First-principles data

Task: estimate the hybrid DFT (HSE06) result for TaNb₃C₂P₂ [P3m1, #156].
Answer: computed bandgap 0.0 eV

Q: What does BEEF-vdW give for wolframite-type indium orthovanadate [P2/c, #13] (ε_biax = -3% in the (001) plane)?
A: The computed bandgap is 1.5 eV.

Q: What does hybrid DFT (HSE06) give for CdZn3Se4 [P3m1]?
A: The computed bandgap is 1.9 eV.
In the lab, CdZn3Se4 (alloy, F-43m) shows a band gap of 2.46 eV (film, 15 K, photoluminescence).

Q: What does hybrid DFT (HSE06) give for Zn₅S₃TeSe [P1, #1]?
A: The computed bandgap is 2.7 eV.

Task: estimate the DFT-LDA result for Ga₄AsPSb₂ [I4̄, #82].
Answer: computed bandgap 0.5 eV

Q: What does DFT (r2SCAN) give for B2Ga2Al3P7 [R3m] (on the lattice of B2Ga2Al3As7)?
A: The computed bandgap is 0.9 eV.

Task: estimate the DFT (r2SCAN) result for Sc₃GeSe₂ [Immm, #71] (-1.5% [100] uniaxial strain).
Answer: computed bandgap 0.0 eV

Task: estimate the hybrid DFT (HSE06) result for Sc₃GaN₄ [I4/mmm, #139] (at 10 gigapascals).
Answer: computed bandgap 1.6 eV